Calculated properties

GGA-PBEsol run on delta2-MoN finished: lattice parameter a = 2.826 angstrom, c-axis lattice parameter = 5.640 angstrom, calculated density = 9.358 g cm⁻³, nearest-neighbor distance averaged over all atoms = 2.157 angstrom, shortest N nearest-neighbour distance = 2.157 angstrom, d_max from N to its first coordination shell = 2.157 angstrom; vs observed: MoN (hexagonal): density = 9.18 g/cm³ (theoretical density)
GGA-PBE run on C3NbTa2 in P-3m1, external pressure of 6 GPa finished: lattice parameter a = 3.149 angstrom, c-axis lattice parameter = 7.711 angstrom, calculated density = 12.31 g cm⁻³, nearest-neighbor distance averaged over all atoms = 2.220 angstrom, shortest Nb nearest-neighbour distance = 2.235 angstrom, d_max from Nb to its first coordination shell = 2.235 angstrom
GGA-PBE run on TiSiC2 in P3m1, -1.6% uniaxial strain along [1-100] finished: lattice parameter a = 3.177 angstrom, c-axis lattice parameter = 10.63 angstrom, calculated density = 3.535 g cm⁻³, nearest-neighbor distance averaged over all atoms = 1.933 angstrom, shortest Ti nearest-neighbour distance = 1.984 angstrom, d_max from Ti to its first coordination shell = 2.098 angstrom
GGA-PBE run on In3Ga2Al3N8 in P3m1, -2.4% uniaxial strain along [11-20] finished: lattice parameter a = 3.311 angstrom, c-axis lattice parameter = 21.80 angstrom, calculated density = 5.520 g cm⁻³, nearest-neighbor distance averaged over all atoms = 1.970 angstrom, shortest Al nearest-neighbour distance = 1.877 angstrom, d_max from Al to its first coordination shell = 1.994 angstrom
GGA-PBE run on MnCo2Ge in Fm-3m finished: lattice parameter a = 5.732 angstrom, calculated density = 8.658 g cm⁻³, nearest-neighbor distance averaged over all atoms = 2.482 angstrom; vs observed: a = 5.749 Å
GGA-PBEsol run on B2 CuPd in Pm-3m finished: lattice parameter a = 2.963 angstrom, calculated density = 10.85 g cm⁻³, nearest-neighbor distance averaged over all atoms = 2.566 angstrom, shortest Pd nearest-neighbour distance = 2.566 angstrom, d_max from Pd to its first coordination shell = 2.566 angstrom; vs observed: a = 2.989 Å (B2 (CsCl type))
rev-vdW-DF2 run on Al2CuGeS5 in P3m1 finished: lattice parameter a = 3.530 angstrom, c-axis lattice parameter = 14.66 angstrom, calculated density = 3.679 g cm⁻³, nearest-neighbor distance averaged over all atoms = 2.420 angstrom
GGA-PBE run on ZrSiC2 in P63mc, +0.75% biaxial strain in the (0001) plane finished: lattice parameter a = 3.338 angstrom, c-axis lattice parameter = 11.26 angstrom, calculated density = 4.380 g cm⁻³, nearest-neighbor distance averaged over all atoms = 1.987 angstrom, shortest Si nearest-neighbour distance = 1.905 angstrom, d_max from Si to its first coordination shell = 2.008 angstrom